- NaLaAg₁₀ (space group P6/mmm, #191): PET-OMat-S (machine-learned potential) isotropic shear modulus μ (Hill approximation) 22.66 GPa, E_Hill 60.79 GPa, elastic stiffness constant C11 91.48 GPa, elastic stiffness constant C12 46.05 GPa, elastic stiffness constant C13 47.40 GPa, elastic stiffness constant C33 113.6 GPa
- Ti4C3N (space group Pm-3m), on the lattice of Hf4C3N: MACE-MPA-0 (machine-learned potential) isotropic shear modulus μ (Hill approximation) 118.7 GPa, E_Hill 266.1 GPa, elastic stiffness constant C11 229.5 GPa, elastic stiffness constant C12 60.81 GPa, elastic stiffness constant C44 149.3 GPa, Voigt-Reuss-Hill Poisson ratio ν_VRH 0.121
- half-Heusler NbFeSb: PBEsol isotropic shear modulus μ (Hill approximation) 87.18 GPa, E_Hill 225.9 GPa, elastic stiffness constant C11 341.5 GPa, elastic stiffness constant C12 105.2 GPa, elastic stiffness constant C44 71.01 GPa
- AuIn₄ (space group C2/m, #12): PET-OMat-S (machine-learned potential) isotropic shear modulus μ (Hill approximation) 7.39 GPa, E_Hill 20.76 GPa, Voigt-Reuss-Hill Poisson ratio ν_VRH 0.405, v_L (polycrystal) 2.361 km/s, transverse wave speed c_T in a polycrystalline solid 0.943 km/s, Debye temperature derived from elastic moduli 107.0 K
- Al₃PAs₂ (space group P3m1, #156): PET-OMat-S (machine-learned potential) isotropic shear modulus μ (Hill approximation) 41.61 GPa, E_Hill 104.6 GPa, elastic stiffness constant C11 134.5 GPa, elastic stiffness constant C12 44.17 GPa, elastic stiffness constant C13 35.92 GPa, elastic stiffness constant C33 144.5 GPa
- CdCl2 (space group Pnnm): LDA isotropic shear modulus μ (Hill approximation) 12.70 GPa, E_Hill 35.10 GPa, Voigt-Reuss-Hill Poisson ratio ν_VRH 0.382, v_L (polycrystal) 3.884 km/s, transverse wave speed c_T in a polycrystalline solid 1.696 km/s
- HfNbW2Mo2 (space group Imm2): PET-MAD-S 1.6 (machine-learned potential) isotropic shear modulus μ (Hill approximation) 78.36 GPa, E_Hill 207.0 GPa, Voigt-Reuss-Hill Poisson ratio ν_VRH 0.321, v_L (polycrystal) 4.763 km/s, transverse wave speed c_T in a polycrystalline solid 2.446 km/s, Debye temperature derived from elastic moduli 313.8 K
- cubic SrHfO3 (space group Pm-3m): LDA isotropic shear modulus μ (Hill approximation) 109.4 GPa, E_Hill 274.8 GPa, elastic stiffness constant C11 405.2 GPa, elastic stiffness constant C12 79.29 GPa, elastic stiffness constant C44 83.34 GPa [measured: SrHfO3 (orthorhombic perovskite, Pnma): shear modulus 87.9 GPa (ceramic, 298 K, 91% dense, ultrasonic pulse-echo); SrHfO3 (perovskite, Pnma): Young's modulus 194 GPa]
- RhCo₂ (space group C2/m, #12): MACE-MPA-0 (machine-learned potential) isotropic shear modulus μ (Hill approximation) 109.3 GPa, E_Hill 279.9 GPa
- GaAl₅N₆ (space group Amm2, #38): PET-MAD-S 1.6 (machine-learned potential) isotropic shear modulus μ (Hill approximation) 121.0 GPa, E_Hill 303.2 GPa, Voigt-Reuss-Hill Poisson ratio ν_VRH 0.253, v_L (polycrystal) 9.571 km/s, transverse wave speed c_T in a polycrystalline solid 5.500 km/s, Debye temperature derived from elastic moduli 844.4 K
- TaW3 (space group Ama2): EAM (force field) isotropic shear modulus μ (Hill approximation) 110.1 GPa, E_Hill 286.7 GPa
- LaAgOTe (space group P3m1, #156): SevenNet-l3i5+D3(BJ) (machine-learned potential) isotropic shear modulus μ (Hill approximation) 10.05 GPa, E_Hill 28.54 GPa, elastic stiffness constant C11 71.95 GPa, elastic stiffness constant C12 59.73 GPa, elastic stiffness constant C13 36.34 GPa, elastic stiffness constant C33 134.2 GPa
- zinc blende ZnS (space group F4̄3m, #216): PBEsol+D3(BJ) isotropic shear modulus μ (Hill approximation) 34.50 GPa, E_Hill 91.10 GPa, elastic stiffness constant C11 111.8 GPa, elastic stiffness constant C12 70.76 GPa, elastic stiffness constant C44 48.82 GPa [measured: shear modulus 30.9 GPa (isotropic average of measured elastic constants), Young's modulus 75 GPa (zincblende), C11 104.6 GPa (single crystal, 300 K), C12 62.7 GPa (zinc blende), C44 46.1 GPa (cubic, 293 K)]
- Hf₄ZrC₂N₃ (space group Imm2, #44): MACE-MPA-0 (machine-learned potential) isotropic shear modulus μ (Hill approximation) 173.7 GPa, E_Hill 429.9 GPa
- FeRu (space group Pm-3m): PET-OMat-S (machine-learned potential) (remark: not the ground state) isotropic shear modulus μ (Hill approximation) 91.36 GPa, E_Hill 235.0 GPa, elastic stiffness constant C11 243.8 GPa, elastic stiffness constant C12 152.7 GPa, elastic stiffness constant C44 145.1 GPa, Voigt-Reuss-Hill Poisson ratio ν_VRH 0.286
- NaLaTi2O6 (space group P4/mmm): PBEsol isotropic shear modulus μ (Hill approximation) 99.21 GPa, E_Hill 253.9 GPa, elastic stiffness constant C11 348.3 GPa, elastic stiffness constant C12 91.71 GPa, elastic stiffness constant C13 127.3 GPa